Calculated properties

* CaCu3Mn2Ru2O12 (space group C2/m), (001) surface: DFT-r2SCAN surface energy γ 1.48 J/m²
* Ti<sub>3</sub>Si(210) slab (space group P4<sub>2</sub>/n): DFT-PBEsol work function φ 3.98 eV
* Y<sub>4</sub>InN<sub>3</sub> (space group P6<sub>3</sub>/mmc): DFT-r2SCAN E<sub>f</sub> -1.60 eV per atom
* Zr2GeTe (space group P63/mmc): r2SCAN+rVV10 volumetric mass density 7.06 g/cc, formation energy ΔE<sub>cp</sub> relative to the most competing phases -26 meV per atom, cohesive energy 5.65 eV per atom, DOS at E<sub>F</sub> 0.28 per eV per atom
* Ir<sub>3</sub>Se<sub>8</sub> (space group R-3): DFT-r2SCAN V/N 19.8 Å^3/atom
* LuFe<sub>4</sub>B(11-20) slab (space group P6/mmm): DFT-r2SCAN surface energy γ 2.37 J/m²
* chalcopyrite copper indium sulfide: DFT-HSE06 computed smallest direct band-gap energy E<sub>g</sub>,dir 1.20 eV; vs measured: band gap = 1.55 eV (chalcopyrite)
* Fe<sub>13</sub>Si<sub>2</sub>(110) slab (space group P-1): DFT-r2SCAN surface energy γ 2.47 J/m²
* Cu<sub>6</sub>ZnFe<sub>2</sub>Ge<sub>3</sub>S<sub>12</sub> (space group I-4): DFT-r2SCAN V/N 18.4 Å^3/atom
* hexagonal bismuth phosphate (space group P3<sub>1</sub>21): r2SCAN+rVV10 V/N 15.0 Å^3/atom; vs measured: volume = 15.08 Å³/atom (diffraction)
* CuBS2 (space group I-42d): DFT-HSE06 largest principal value of the lattice thermal conductivity tensor at 300 K (HSE06, phonon BTE) 12.04 W/m-K
* CuMg<sub>2</sub>InS<sub>4</sub> (space group Pmn2<sub>1</sub>): DFT-r2SCAN K<sub>0</sub> 65 GPa
* thortveitite-type cadmium pyrovanadate: DFT-HSE06 computed E<sub>gap</sub> 4.10 eV
* Sr<sub>3</sub>MgPd (space group Cm): DFT-r2SCAN computed E<sub>gap</sub> 0.00 eV
* CaBiTaO<sub>5</sub> (space group P2<sub>1</sub>), gap: HSE06, wavelength: 589, thickness: 500: r2SCAN with independent particles and HSE06's gap, at 589 nm index of refraction at λ = 589 nm (if hν is below the direct bandgap) 2.21, optical birefringence at λ = 589 nm (provided ħω is below the direct bandgap) 0.106
* Cs<sub>2</sub>AgScCl<sub>6</sub> (space group Fm-3m): DFT-HSE06 highest Γ-point phonon frequency without LO–TO splitting (HSE06) 290 cm-1, HSE06-calculated scattering efficiency S of the strongest Raman band above 50 cm⁻¹ 90.4 10⁻⁹ per cm and steradian, sum of HSE06 scattering efficiencies of all Raman peaks above 50 cm⁻¹ excluding longitudinal optical phonons 138.0 10⁻⁹ per cm and steradian, integrated intensity of the strongest Raman mode normalized to the total spectral area, calculated with HSE06 66 %, dominant Raman peak frequency from the HSE06 hybrid functional 290 cm-1
* LaPdSb (space group P63/mmc), (11-24) surface: r2SCAN+rVV10 surface energy γ 1.13 J/m²
* V<sub>2</sub>Mn<sub>3</sub>Al (space group Cmmm): r2SCAN, for the best-conducting or the mean polarisation (remark: above a zero of ε1 at 0.96 eV that is too damped to count) energy ħω_pl of the lowest plasma resonance (highest-conductivity or mean polarisation) 16.17 eV
* Mg2HgSe3 (space group Cc): perturbation theory (r2SCAN) electronic dielectric constant supplied to AMSET 5.6
* YInSe<sub>3</sub> (space group Pnma), wavelength: 980, thickness: 1500, diameter: 20, bias: 2, gap: HSE06, bands: hse06: a photodiode's simulation (drift-diffusion, with HSE06's gap and carriers and r2SCAN+rVV10's spectrum) (remark: for evenly absorbed light, since the calculation absorbs none) photodetector bandwidth 0.69 GHz, photodiode saturation current density 191.9 A/cm²
* YZr4N6 (space group Cmcm): DFT-r2SCAN total magnetic moment per atom 0.00 μ_B/atom
* double perovskite LiBa2ReO6 (space group Fm-3m): G₀W₀@r2SCAN (with r2SCAN's spin-orbit coupling added) computed lowest direct energy gap at the G0W0 level including spin–orbit interaction 3.70 eV, lowest direct bandgap relative to the fundamental bandgap (one-shot GW with spin-orbit interaction) 0.06 eV
* MgFeO<sub>4</sub> (space group Cmcm): Boltzmann equation in r2SCAN wave-like tunneling fraction of the lattice thermal conductivity at 300 K from the Boltzmann transport equation with r2SCAN 3.74 %, mean ratio of phonon line width to phonon frequency at 300 K (DFT-BTE, r2SCAN) 1.71 %
* Ti<sub>4</sub>NbIn<sub>3</sub> (space group I4/mmm): DFT-r2SCAN transport spin polarization (negative if minority spins dominate) 0.00 %, ω<sub>p</sub>,min over all directions 1.48 eV, plasma frequency maximized over polarization directions 2.15 eV, resistivity–MFP product 31.3 10⁻¹⁶ Ω m², minimum ρλ over the transport axes 26.1 10⁻¹⁶ Ω m², highest ρλ among the transport axes 51.8 10⁻¹⁶ Ω m²